Computed values

Calculations on InGa3Al2N6 (Cm) (+3.38% shear strain between [100] and [010]) with HSE06@PBE yield a theoretical minimum direct band gap of 2.747 eV. With r2SCAN+rVV10, we obtain for pyrochlore lutetium hafnate (remark: without LO-TO splitting) a top zone-centre optical mode of 817 cm-1. With optB86b-vdW, we obtain for rhombohedral ordered Cd0.5Hg0.5Ac2Ge (R-3m) a theoretical band gap Eg of 0.00 eV. Calculations on monoclinic ordered Ge0.5Sn0.5O2 (P2_1/c) (under biaxial strain of +1.6% in the (001) plane) with PET-MAD-S 1.6 (machine-learned potential) (remark: without LO-TO splitting) yield a top zone-centre optical mode of 774 cm-1. Calculations on tetragonal Ga7As6Sb (I-4m2) (under biaxial strain of +1.6% in the (001) plane) with PET-OMat-S (machine-learned potential) yield a strain energy Es of 3.595 meV atom⁻¹ and an average in-plane stress (tensile positive) of 1.430 GPa. Calculations on monoclinic Al6P2As3Sb (Cm) ([001] axis strained by +1.6%, remaining dimensions unchanged) with HSE06 yield a theoretical minimum direct band gap of 2.058 eV. With non-SCC DFTB (tight binding), we obtain for α-cristobalite silica a V/N of 13.5 A^3/atom. In the lab, SiO2 (P41212) shows a volume of 14.11 Å³/atom (10 K, diffraction). With r2SCAN, we obtain for wurtzite InP (P63mc) (+4.5% uniaxial strain along [0001], other dimensions held) (remark: without LO-TO splitting) a top zone-centre optical mode of 303 cm-1. When unstrained InP (zincblende, F-43m) is measured, the highest zone-centre phonon is 308.2 cm⁻¹ (4.2 K, quoted from earlier work). Calculations on Ca2BiTaO6 (I4/m) (at 8 GPa) with r2SCAN yield a CBM effective mass of 0.71 m_e. Calculations on rhombohedral ScTlZnO4 (R3m) with r2SCAN yield a V/N of 13.2 A^3/atom. With PET-OMat-S (machine-learned potential), we obtain for tetragonal Co4Cr5V (P4/mmm) an incompressibility of 168 GPa. Calculations on MgLu2TiO6 (P4/mmm) with PBEsol yield a ΔEf of -2.90 eV atom⁻¹. With PBE+U, we obtain for monoclinic Fe2Ag2B2O7 (Cc) a V/N of 14.7 A^3/atom. With PBEsol, we obtain for trigonal ordered Cd0.5Zn0.5S (P3m1) (under biaxial strain of +0.5% in the (0001) plane) (remark: without LO-TO splitting) a top zone-centre optical mode of 333 cm-1. With MACE-MPA-0 (machine-learned potential), we obtain for In6GeS (P-6m2) a ΔEf of 0.06 eV atom⁻¹. Calculations on monoclinic ordered Sn0.5Ge0.5S0.25Se0.75 (Pm) (uniaxially strained by +2.4% along [100]) with PBEsol0 (remark: doubtful: the k-points may have missed a band edge, or a crossing of bands) yield a theoretical band gap Eg of 1.75 eV.